| Compound | Space group | Case | Theory | Remark | Enthalpy of formation [eV/atom] | experimental value |
|---|---|---|---|---|---|---|
| OsO4 (osmium tetroxide) | C2/c | - | vdW-DF2 | - | -1.29 | formation enthalpy -394.1 kJ/mol |
| orpiment (arsenic trisulfide) | P21/c | - | PET-OMat (a learned potential that was trained on PBE), at its own relaxed structure and not DFT's | - | -0.12 | formation enthalpy -92 kJ/mol (with the value derived for the crystal, at 298 K, by fluorine combustion calorimetry) |
| A15 Nb3Ir | - | - | r2SCAN | - | -0.49 | - |
| YbCl2 (ytterbium(II) chloride) | Pbca | - | PBE | - | -2.25 | formation enthalpy -800 kJ/mol (298 K) |
| C15 HoIr2 | - | - | revPBE | - | -0.81 | - |
| CaWO4 | I41/a | - | LAK | - | -2.97 | formation enthalpy -387 kcal/mol (298 K) |
| RuO2 | Pa-3 | - | BEEF-vdW | - | -0.92 | RuO2 (P42/mnm): formation enthalpy -72.8 kcal/mol (298 K) |
| fersmite (calcium metaniobate) | - | - | r2SCAN0 | - | -3.16 | formation enthalpy -2675.2 kJ/mol, or -3.0807 eV/atom (298 K) |
| Bi3(TeO6)(BO3) | P63 | - | HSE06 | - | -1.41 | - |
| YNiSi3 | Cmmm | - | BLYP | - | -0.53 | - |
| EuZnGeS4 | Fddd | - | BLYP | - | -0.98 | - |
| Hg3Se2Br2 | C2/m | - | HSE06+D3 | - | -0.44 | - |
| Cs2In2(Te4O10)(TeO3)2 | P-1 | - | r2SCAN+D3 | - | -1.42 | - |
| orthorhombic perovskite strontium zirconate | Pnma | - | revPBE+D3 | - | -3.30 | formation enthalpy -3.686 eV/atom (298 K) |
| Li2PbGeS4 | I-42m | - | SCAN | - | -0.93 | - |
| D0a NbNi3 | - | - | B3LYP | - | -0.29 | formation enthalpy -130 kJ/mol (give or take 0.049, by calorimetry) |
| CsLiSO4 (cesium lithium sulfate) | Pnma | - | vdW-DF-cx | - | -1.98 | - |
| cotunnite-type calcium hydride | Pnma | r²SCAN-relaxed geometry | RPA | - | -0.64 | formation enthalpy -181 kJ/mol, or -0.627 eV/atom |
| rock salt potassium fluoride | - | - | r2SCAN0 | - | -2.96 | formation enthalpy -567.3 kJ/mol (298 K) |
| M-type hexaferrite BaFe12O19 | - | - | revPBE+D3 | D3 may have made this false | -1.34 | - |
| NaCl-type ytterbium monoselenide | - | - | B3LYP | - | -2.19 | formation enthalpy -443.9 kJ/mol (298 K) |
| C16 Zr2Ni | I4/mcm | - | BLYP | - | -0.36 | formation enthalpy -112 kJ/mol, or -0.386 eV/atom (powder, calorimetry) |
| Nd4InSbS9 | P43212 | - | r2SCAN+D4 | - | -1.82 | - |
| cubic cesium hexabromostannate | - | - | RPBE | - | -1.25 | - |
| AlB2-type TaB2 | P6/mmm | - | revPBE | - | -0.64 | formation enthalpy -0.7231 eV/atom (hexagonal) |
| CeRhIn5 | P4/mmm | - | SCAN | - | -0.59 | - |
| Fe3Si (triiron silicide) | Fm-3m | - | rVV10 | - | -0.26 | formation enthalpy -81 kJ/mol |
| Ga2Sn2S5 | Pna21 | - | PBEsol | - | -0.60 | - |
| HgCdSBr | Cmmm | - | HSE06 | - | -0.33 | - |
| Tm2ZnS4 | Pnma | - | OFR2 | - | -1.83 | - |
| orthorhombic zinc germanium nitride | - | - | revPBE+D3 | - | -0.22 | - |
| zinc-blende AlP | F-43m | - | SCAN | - | -0.75 | formation enthalpy -164.5 kJ/mol (298 K, relative to white phosphorus) |